Calculated properties

Crystal, Symmetry, Case, Functional, Remark, Result, experiment
Mg₂CdZnTe₃Se, No. 25, -, r²SCAN, -, mean separation ⟨d⟩ between selenium and its 4 closest neighbors 2.579 Å, -
InLuZn, No. 189, -, GGA-PBEsol, -, lowest optical phonon frequency at Γ (imaginary shown as negative) 79.83 cm^-1, -
Na₂CaSnCl₆, No. 146, -, B3LYP+SOC, -, bulk modulus K 24 GPa, -
rock-salt NaCl, Fm-3m, +2.4% biaxial strain in the (110) plane, r²SCAN, -, crystallographic density D_x 2.157 g cm⁻³; mean nearest-neighbour (NN) spacing 2.806 Å; distance from chlorine to the closest atom in its first coordination shell 2.806 Å; maximum first-shell bond length around chlorine 2.860 Å; strain component in the direction normal to (110) -1.526 %, "unstrained NaCl (halite, Fm-3m): density 2150 kg/m³"
BaLaAuO4, I4mm, on the lattice of BaLaCuO4, r²SCAN, -, lowest optical phonon frequency at Γ (imaginary shown as negative) 71.30 cm^-1, -
Ac2NSeI, C2/m, -, GGA-PBEsol, -, static k value 13.6, -
Hf₂CrN, No. 166, -, DFT-LDA, -, magnetic moment 0.53 μB/atom, -
rhombohedral potassium niobium oxide, -, +0.8% biaxial strain in the (11-20) plane, r²SCAN, without LO-TO splitting, top zone-centre optical mode 599 cm^-1, unstrained KNbO3 (R3m): highest zone-centre phonon 600 cm⁻¹ (A1(TO) frequency)
TaNO, No. 109, -4.5% biaxial strain in the (001) plane, HSE, -, calculated min. direct gap 3.412 eV, "unstrained TaNO (C2/m): smallest direct gap 2.59 eV (powder, optical)"
ZnGeN2, R3m, -, rev-vdW-DF2, without LO-TO splitting, top zone-centre optical mode 760 cm^-1, "ZnGeN2 (Pna21): highest zone-centre phonon 785.9 cm⁻¹ (single crystal, polarized micro-Raman)"
Ga₂Al₄P₃Bi₃, No. 115, -, DFT-LDA, -, E_form -0.17 eV per atom, -
Mg₂VO₃, No. 71, -, r²SCAN, -, volume per atom 9.5 Å³/atom, -
Na₂CuAs, No. 63, -, r²SCAN, -, calculated min. direct gap 0.972 eV, -
SrCa₂O₃, No. 164, at 6 GPa, r²SCAN, -, a 3.416 Å; cell parameter along the c axis 8.399 Å; crystallographic density D_x 4.222 g cm⁻³; mean nearest-neighbour (NN) spacing 2.402 Å; distance from calcium to the closest atom in its first coordination shell 2.384 Å; maximum first-shell bond length around calcium 2.384 Å, -
KSnFI₂, No. 11, -3% biaxial strain in the (001) plane, HSE06+D3(BJ), -, calculated min. direct gap 3.475 eV; energy difference ΔE with respect to the unstrained lattice 6.203 meV per atom; direction-averaged in-plane stress σ_ip (positive for tension) -1.173 GPa, -
KBaAs, No. 216, -, HSE, -, calculated bandgap 1.56 eV, -
PtTe, No. 63, -, GGA-PBEsol, -, volume per atom 21.7 Å³/atom, PtTe (P63/mmc): volume 19.93 Å³/atom (diffraction)
Zn3Ru, P63/mmc, -, r²SCAN, -, volume per atom 13.4 Å³/atom, "Zn3Ru (I4/mmm): volume 13.80 Å³/atom (293 K, diffraction)"
CdZn2S3, I-4m2, +2.25% biaxial strain in the (001) plane, PBE0, -, calculated min. direct gap 3.397 eV, -
Mn₃Pb, No. 194, -, MACE-MPA-0 (machine-learned potential), without LO-TO splitting, top zone-centre optical mode 159 cm^-1, -
Nb₆VZn, No. 139, -, GGA-PBEsol, without LO-TO splitting, top zone-centre optical mode 248 cm^-1, -
Li₂AcBSe₃S, No. 8, -, HSE, doubtful: it includes the strain energy of another functional's geometry, enthalpy of mixing ΔH_mix from the I4̄2m end members Li₂AcBS₄ and Li₂AcBSe₄ 3.743 meV per atom, -
Ta₂Nb₂Pt, No. 8, +3.6% uniaxial strain along [010], BEEF-vdW, -, volume per atom 17.9 Å³/atom, -
Nb₄Ru, No. 87, -, GGA-PBEsol, -, E_form -0.17 eV per atom, -
AgAl₇, No. 47, -, EAM (force field), -, Hill shear modulus 26.52 GPa; isotropic Young's modulus in the Voigt–Reuss–Hill (VRH) scheme 72.12 GPa; isotropic Poisson ratio (VRH) 0.360; longitudinal sound speed in the polycrystalline material 5.721 km/s; transverse acoustic velocity v_T in polycrystalline form 2.677 km/s; Θ_D (elastic) 351.4 K, -
Y₂Ru₃Pt, No. 166, -, HSE, -, volume per atom 17.7 Å³/atom, -
LiTiNO, No. 59, -, r²SCAN, -, volume per atom 9.1 Å³/atom, -
Zr₂Sn, No. 140, -, MACE-MPA-0 (machine-learned potential), -, single-crystal elastic constant C44 67.21 GPa; isotropic Poisson ratio (VRH) 0.279; longitudinal sound speed in the polycrystalline material 4.832 km/s; transverse acoustic velocity v_T in polycrystalline form 2.675 km/s; Θ_D (elastic) 313.0 K, -
NbAuLi, No. 67, at 9 GPa, r²SCAN, -, a 3.965 Å; b lattice parameter 3.965 Å; cell parameter along the c axis 11.37 Å; crystallographic density D_x 11.03 g cm⁻³; mean nearest-neighbour (NN) spacing 2.636 Å; distance from niobium to the closest atom in its first coordination shell 2.804 Å, -
TmBi₂O₄Br, No. 123, -, r²SCAN, -, DOS near E_F (about ±0.2 eV) 0.650 states/eV per atom; spin polarization P close to the Fermi level -100 %; largest on-site spin moment 1.919 μ_B, -
MnGa₂S₂Se₂, No. 1, -, GGA-PBEsol, -, magnetic moment 0.71 μB/atom, -
Ca2RhCuGa, Imm2, at 1.5 GPa, GGA-PBEsol, -, lowest optical phonon frequency at Γ (imaginary shown as negative) 103.6 cm^-1, -